GGA-PBEsol predicts that Be<sub>2</sub>SbN<sub>3</sub> in #36 has a hole effective mass (harmonic mean over directions) of 0.543 m0. PET-MAD-S 1.6 (machine-learned potential) predicts that Pd<sub>5</sub>Ag<sub>2</sub>Bi in #139 has a cell volume per atom of 16.7 Å³ per atom. r2SCAN+D4 predicts that ordered GaTe<sub>0.25</sub>Se<sub>0.75</sub> in #186 has a theoretical energy band gap of 0.87 eV. HSE06 hybrid DFT predicts that Li<sub>2</sub>CuSbS<sub>4</sub> in #7 ((001) plane strained biaxially by +1%) has a theoretical E<sub>g</sub> (direct) of 2.099 eV and a median optical transition energy E<sub>med</sub> of 6.619 eV. GGA-PBEsol predicts that Mn<sub>4</sub>Co<sub>3</sub>Ni in #139 has a B<sub>0</sub> of 205 GPa. DFT-LDA gives C16H22O8 in P-1 (at 3 GPa) an electron effective mass m* of 6.06 m0. HSE06 hybrid DFT predicts that EuAuZn₂Ge in I4mm has a cell volume per atom of 20.6 Å³ per atom. GGA-PBEsol predicts that V<sub>3</sub>CuN in #221 (at the lattice parameters of Co<sub>3</sub>CuN) has a mean density of states in a window of roughly ±0.2 eV centred on E<sub>F</sub> of 0.839 states/eV per atom, a VRH shear modulus G of 149.9 GPa, an E<sub>VRH</sub> of 401.2 GPa, a C<sub>11</sub> of 711.4 GPa, a C<sub>12</sub> of 264.0 GPa and a C<sub>44</sub> of 114.1 GPa. GGA-PBEsol predicts that TiRh<sub>6</sub>Ga in #123 has a cell volume per atom of 13.7 Å³ per atom. mTASK predicts that BaAgAlF<sub>6</sub> in #149 has an electron effective mass m* of 0.80 m0. vdW-DF2 predicts that RbGeO in I4/mmm (at 2 GPa) has a mean density of states in a window of roughly ±0.2 eV centred on E<sub>F</sub> of 0.200 states/eV per atom. WC gives Sr<sub>2</sub>SiCN<sub>4</sub> in #12 a hole effective mass (harmonic mean over directions) of 1.221 m0. r2SCAN meta-GGA gives Y<sub>8</sub>Te<sub>3</sub> in #166 (under 4 GPa) a mean density of states in a window of roughly ±0.4 eV centred on E<sub>F</sub> of 0.998 states/eV per atom. r2SCAN meta-GGA gives BaLa<sub>2</sub>O<sub>2</sub> in #139 ((110) plane strained biaxially by +2%) a lattice parameter a of 4.213 angstrom, a unit-cell parameter c of 20.23 angstrom, a mass per unit volume of 4.137 g/cm³, an average distance from each atom to its closest neighbor of 2.757 angstrom, a min. Ba–1NN distance of 4.213 angstrom and a d<sub>max</sub> from Ba to its first coordination shell of 4.213 angstrom. PET-OMat-S (machine-learned potential) gives Nb<sub>2</sub>CoSb in #11 a VRH shear modulus G of 64.74 GPa, an E<sub>VRH</sub> of 170.3 GPa, a ν<sub>H</sub> of 0.315, a polycrystalline longitudinal elastic wave velocity v<sub>l</sub> of 5.281 km s⁻¹, a speed of sound (shear waves, polycrystal) of 2.744 km s⁻¹ and a Debye temperature (elastic) of 350.8 K. HSE06+D3 predicts that PbH<sub>4</sub> in #217 (remark: doubtful: two programs disagree under rev-vdW-DF2) has a cell volume per atom of 18.9 Å³ per atom. SCAN gives NbWAu8 in P4/m a reflectance R at λ = 589 nm of 49.12 %, a refractive index at 589 nm of 3.697, an extinction coefficient at 589 nm of 2.647, a refractive index at 193 nm of 1.361 and an extinction coefficient at 193 nm of 2.248. PBEsol+DMFT predicts that MoAu<sub>4</sub> in #12 ((010) plane strained biaxially by -1%) has a theoretical energy band gap of 0.00 eV. BEEF-vdW gives FePd6Ni2 in Fmmm (+2.4% biaxial strain in the (001) plane, other dimensions held) a magnetic moment of 0.73 μB per atom. DFT-LDA gives NiFe in #166 a magnetic moment of 1.51 μB per atom. When NiFe (alloy, Fm-3m) is measured, the saturation moment per atom is 1.64 μB (magnetic induction). MACE-MPA-0 (machine-learned potential) gives Ti<sub>2</sub>Co<sub>3</sub>Al in #65 a VRH shear modulus G of 69.36 GPa, an E<sub>VRH</sub> of 183.9 GPa, a ν<sub>H</sub> of 0.326, a polycrystalline longitudinal elastic wave velocity v<sub>l</sub> of 6.411 km s⁻¹, a speed of sound (shear waves, polycrystal) of 3.256 km s⁻¹ and a Debye temperature (elastic) of 466.0 K. mBEEF gives ZnRhSi<sub>2</sub> in #129 a theoretical energy band gap of 0.00 eV. vdW-DF-cx gives BaCoBi<sub>2</sub> in #63 (spin-polarized, FM) a mean density of states in a window of roughly ±0.4 eV centred on E<sub>F</sub> of 0.906 states/eV per atom, a spin polarization P close to the Fermi level of -34.17 % and a highest spin moment of any atom of 0.685 Bohr magnetons. r2SCAN meta-GGA gives Ag<sub>6</sub>Ge<sub>2</sub>O<sub>7</sub> in #4 (+1% uniaxial strain parallel to [001]) a theoretical E<sub>g</sub> (direct) of 0.411 eV. EV93 predicts that AgCdPS4 in I-4 has an electron effective mass m* of 0.35 m0. HSE06 hybrid DFT gives Na<sub>2</sub>AuGaF<sub>6</sub> in #12 ((100) plane strained biaxially by -0.5%) (remark: doubtful) a hole effective mass (harmonic mean over directions) of 5.707 m0. GGA-PBEsol gives ordered ScHf<sub>0.5</sub>Zr<sub>1.5</sub>Zn<sub>3</sub> in #107 ((001) plane strained biaxially by -1%) a cell volume per atom of 17.7 Å³ per atom. GGA-PBEsol predicts that LuFeNO in P4/mmm (spins up-up-down-down) has an average distance from each atom to its closest neighbor of 2.144 angstrom. HSE06 hybrid DFT predicts that Rb₂KNaCu₂As₂ in Pm has a theoretical E<sub>g</sub> (direct) of 1.736 eV. r2SCAN meta-GGA predicts that PbTe2 in Pa-3 has a B<sub>0</sub> of 33 GPa. DFT-LDA predicts that CsK<sub>2</sub>Ag<sub>3</sub>C<sub>6</sub> in #12 (remark: doubtful: it includes the strain energy of another functional's geometry) has a formation energy per atom of 0.52 eV atom⁻¹. LAK predicts that CaPtN in #131 has a mean density of states in a window of roughly ±0.2 eV centred on E<sub>F</sub> of 0.293 states/eV per atom.